Calculated properties

Compound  Symmetry  Case  experiment  Method  Remark  Volume [A^3/atom]
osbornite (TiN)  -  -  volume = 9.49 Å³/atom (diffraction)  DFT (PBE)  -  9.6
RbHg3CoF9  P-6c2  -  -  PBE+U  -  19.9
MoFeB2  Pmc21  +2% biaxial strain in the (100) plane  -  SevenNet-l3i5 (machine-learned potential)  -  9.6
ordered GeZnSe0.5Te1.5  P4/mmm  -  -  PET-OMat-S (machine-learned potential)  -  24.6
Pb5HgS3Te3  P3m1  -  -  r2SCAN meta-GGA  -  38.2
ordered Ga1.5Al0.5O3  R3  +0.75% uniaxial strain along [0001]  -  DFT (PBEsol)  -  9.5
ScFeTe3  Pm-3m  -  -  PET-OMat-S (machine-learned potential)  -  26.8
Li2MnCoP2  P-4m2  +1% biaxial strain in the (001) plane  -  MACE-MPA-0 (machine-learned potential)  -  13.5
LaCeAl2Sn2  P-6m2  -  -  PET-OMat-S (machine-learned potential)  -  26.2
MnRhCd2  Fm-3m  at 3 GPa  -  DFT (PBE)  -  16.7
GdPtGe3  Cmmm  -  -  PBE+U  -  20.5
LiTlTaP3  Ama2  -  -  PET-MAD-S 1.6 (machine-learned potential)  -  21.3
zinc-blende Si0.5Ge0.5  -  -  -  DFT (PBEsol)  -  21.5
theta-Al2O3  C2/m  -  volume = 9.37 Å³/atom (diffraction)  SevenNet-l3i5 (machine-learned potential)  -  9.6
ordered Sc0.75Al0.25N  R-3m  -1.5% uniaxial strain along [11-20]  -  DFT-LDA  -  10.1
W2MoReS8  Pmm2  +0.75% uniaxial strain along [100]  -  GFN1-xTB (tight binding)  doubtful: it relaxed to a cell whose proportions differ from the given one's by over 8%  17.3
ordered Ba0.25Sr0.25Ca0.5TiO3  I4/mmm  +2% biaxial strain in the (001) plane  -  rigid-ion Morse (force field)  -  12.2
GeSi2O6  C2  -  -  PET-OMAD-S (machine-learned potential)  -  13.1
2H-CuGaO2  P63/mmc  -  CuGaO2 (R-3m): volume = 11.32 Å³/atom (diffraction)  MS2  -  11.1
β-Sn  I41/amd  -1% biaxial strain in the (001) plane  unstrained Sn (I41/amd): volume = 27.05 Å³/atom (diffraction)  PET-OMat-S (machine-learned potential)  -  28.0
ordered Ta0.25Nb0.75P  C2  +3% biaxial strain in the (001) plane  -  PET-OMat-S (machine-learned potential)  -  16.8
TiNiAl2  I4/mmm  +4.5% uniaxial strain along [001]  -  MEAM (force field)  doubtful: it relaxed to a cell whose proportions differ from the given one's by over 8%  15.1
Pb2SnSe3  Pmmm  at 3 GPa  -  DFT (PBE)  -  25.3
YNdO3  P3m1  at 4 GPa  -  PET-OMat-S (machine-learned potential)  -  14.3
ordered In0.5Al1.5O3  R3  +0.75% biaxial strain in the (10-10) plane  -  MACE-MPA-0 (machine-learned potential)  -  9.8
In3SbSe3Te3  Pm  -  -  PBE+D3(BJ)  -  27.8
Fe5Co3Pd2  P4/mmm  -  -  DFT (PBEsol)  -  11.9
LiSbTe2  C2  -  -  MACE-MPA-0 (machine-learned potential)  -  28.9
RuRhNi  I4mm  -  -  DFT (PBEsol)  -  12.5
Au2In  P63/mmc  -  -  PET-OMat-S (machine-learned potential)  -  19.8
cubic ReO3  -  at 15 GPa  ReO3 (Pm-3m) at ambient pressure: volume = 13.02 Å³/atom (diffraction)  AM05  -  12.6
FeCo2NiB4  Pm  at 16 GPa  -  r2SCAN meta-GGA  -  7.4